At the PBEsol level, ordered Na0.8Li0.2I (R-3m) shows a computed smallest direct gap of 3.669 eV.
According to r2SCAN, Al2GaN3 (P4/nmm) ((110)-plane biaxial strain: +2.4%, cell clamped out of plane) has a computed band gap of 2.41 eV. Measurements on Al2GaN3 (alloy, P63mc) find a band gap of 4.87 eV (film, optical transmittance and reflectance).